HSE06@PBE gives vacancy-ordered double perovskite Rb2SnBr6 [Fm-3m] a calculated energy band gap of 2.21 eV.

Experimentally, unstrained RbScO2 (P63/mmc) has a = 3.251, c = 12.786 Å (diffraction). GGA-PBE predicts that RbScO2 [P6_3/mmc] (at a (0001) biaxial strain of -4.5%) has a lattice constant a of 3.137 Å and a c of 13.05 Å.

GGA-PBE gives ZnSiN2(11-20) [R3m] (slab thickness = 9.3 Å) an ionization energy of 5.40 eV.

When ScAuSn (F-43m) is measured, a = 6.422 Å (MgAgAs type, X-ray powder diffraction). GGA-PBEsol gives half-Heusler ScAuSn [F-43m] a lattice constant a of 6.420 Å.

r2SCAN meta-GGA predicts that a neutral vacancy on the aluminum sublattice (site 6 of 7) in ordered Ga0.125Al0.875N [Cm] (cell size N_atoms = 32) (remark: doubtful) has a M_tot per cell of 3 μ_B.

In experiments on ZrO2 (monoclinic, P21/c), the mean surface energy is 3.4 J/m² (surface enthalpy, anhydrous surface, averaged over facets, calorimetry on nanoparticles). r2SCAN meta-GGA predicts that monoclinic ZrO2(001) [P2_1/c] (slab thickness = 10.4 Å) (remark: doubtful: it includes the strain energy of another functional's geometry) has an E_surf of 1.55 J/m2.

MACE-MPA-0 (machine-learned potential) gives LaYTaNbO8 [C2] a transverse elastic wave velocity in the polycrystal of 2.917 km s⁻¹ and a Debye characteristic temperature from elastic data of 408.5 K.

PET-OMat-S (machine-learned potential) gives a 2D sheet of CoI2 [P-3m1] (1L) (remark: doubtful: it includes the strain energy of another functional's geometry) a ΔE_f of -0.14 eV per atom.

r2SCAN meta-GGA gives InGaAl4P4As2 [C2] a ΔE_f of -0.61 eV per atom.

rVV10 gives Sb substituting for Te (site 3 of 4) in WMoTe4 [P-3m1] (1 in 24) a lattice constant a of 3.603 Å, a c of 28.23 Å, an average distance from the impurity site to the 3 nearest atoms of 2.776 Å and a per-atom volume change ΔV/V_0 of -0.606 %.

DFT-LDA gives a neutral vacancy on the molybdenum sublattice in A15 Mo3Ge (cell size N_atoms = 32) a density of states within about 0.4 eV of the Fermi energy of 0.521 states/eV per atom.

GGA-PBE gives Si4Ge3C [P3m1] a density of states within about 0.4 eV of the Fermi energy of 0.122 states/eV per atom.